{"compound": "WSe2 (tungsten(IV) selenide)", "system": "isolated sheet, -1% biaxial strain in its plane", "method": "r²SCAN", "E_vac − E_VBM [eV]": 5.29}
{"compound": "tetragonal Pb3ZrTi2O9", "space_group": "P4mm, tetragonal", "system": "-3% biaxial strain in the (001) plane", "method": "GGA-PBEsol", "reciprocal of the direction-averaged inverse hole effective mass [m0]": 0.491, "strain energy per atom [meV per atom]": 9.403, "mean in-plane normal stress in the tension-positive convention [GPa]": -3.356}
{"compound": "orthorhombic TiMoN2", "space_group": "Pmm2, orthorhombic", "system": "+2% biaxial strain in the (100) plane", "method": "LDA", "calculated energy band gap [eV]": 0.00}
{"compound": "fcc gold", "lab value": "C44 = 42 GPa (cubic, single crystal, 296.5 K), Poisson's ratio = 0.422 (cast), longitudinal speed of sound = 3.291 km/s (298 K, quasi-isotropic), transverse speed of sound = 1200 m/s (293 K, hard-drawn), Debye temperature = 162 K (calorimetric, limit T to 0 K)", "method": "GGA-PBE", "C44 [GPa]": 27.23, "Hill-averaged Poisson ratio": 0.436, "isotropic aggregate VP [km/s]": 3.015, "shear sound speed (polycrystalline) [km/s]": 1.018, "elastic Debye temperature θD [K]": 131.8}
{"compound": "tetragonal ZnP4 (zinc tetraphosphide)", "space_group": "P4_12_12, tetragonal", "system": "+2.4% uniaxial strain along [100]", "method": "GGA-PBEsol", "atomic volume [Å^3/atom]": 17.9}
{"compound": "monoclinic SnGe4SeTe4", "space_group": "Cm, monoclinic", "system": "-2% biaxial strain in the (010) plane", "method": "r²SCAN", "lattice parameter a [Å]": 7.638, "unit-cell parameter b [Å]": 4.238, "c-axis lattice parameter [Å]": 16.94, "calculated density [g cm⁻³]": 6.084, "average nearest-neighbor distance [Å]": 2.755, "shortest Te nearest-neighbour distance [Å]": 2.772}
{"compound": "monoclinic Pb7SSe3Te3", "space_group": "Cm, monoclinic", "method": "GGA-PBEsol", "remark": "doubtful: the gap is so narrow that the bands may be inverted", "electron effective mass m* [m0]": 0.13}
{"compound": "ferroselite (iron diselenide)", "lab value": "bulk modulus = 121.6 GPa (marcasite type (ferroselite), single crystal, 298 K, second-order Birch-Murnaghan fit to 46 GPa, X-ray diffraction under pressure)", "method": "PBE+D3(BJ)", "bulk modulus B0 [GPa]": 131}
{"compound": "hexagonal Cu4MgGa", "space_group": "P-6m2, hexagonal", "system": "at 10 GPa", "method": "r²SCAN", "calculated energy band gap [eV]": 0.00}
{"compound": "rhombohedral Au5Bi", "space_group": "R32, rhombohedral", "system": "-0.8% uniaxial strain along [1-100]", "method": "PET-MAD-S 1.6 (machine-learned potential)", "remark": "doubtful: it relaxed to a cell whose proportions differ from the given one's by over 8%", "strain energy per atom [meV per atom]": 0.082, "uniaxial normal stress (compression negative) [GPa]": -0.236}
{"compound": "mullite-type Bi2Al4O9", "system": "-1% biaxial strain in the (001) plane", "lab value": "unstrained Bi2Al4O9 (Pbam): volume = 11.87 Å³/atom (diffraction)", "method": "PET-OMAD-S (machine-learned potential)", "atomic volume [Å^3/atom]": 11.7}
{"compound": "TaNbO5", "space_group": "Pm", "system": "+1.6% biaxial strain in the (001) plane", "method": "r²SCAN", "remark": "doubtful", "electron effective mass m* [m0]": 0.49}
{"compound": "4H-carborundum", "system": "-2.4% biaxial strain in the (0001) plane", "lab value": "unstrained SiC (4H, P63mc): band gap = 3.26 eV (indirect)", "method": "GW (G0W0 from PBEsol)", "calculated energy band gap [eV]": 2.87}
{"compound": "CaH4MgO4", "system": "isolated sheet, on the lattice of CaH4CdO4", "method": "HSE03", "calculated energy band gap [eV]": 4.62}
{"compound": "MgCd5Se3Te3", "space_group": "P3m1", "system": "-0.5% uniaxial strain along [0001]", "method": "GGA-PBEsol", "lattice parameter a [Å]": 4.449, "c-axis lattice parameter [Å]": 21.65, "calculated density [g cm⁻³]": 5.398, "average nearest-neighbor distance [Å]": 2.693, "shortest Se nearest-neighbour distance [Å]": 2.628, "longest Se bond length in the first coordination shell [Å]": 2.681}
{"compound": "tetragonal Li2MnCoP2", "space_group": "P-4m2, tetragonal", "method": "GGA-PBE", "lattice parameter a [Å]": 3.704, "c-axis lattice parameter [Å]": 5.888, "calculated density [g cm⁻³]": 3.899, "average nearest-neighbor distance [Å]": 2.354, "shortest Li nearest-neighbour distance [Å]": 2.613, "longest Li bond length in the first coordination shell [Å]": 2.757}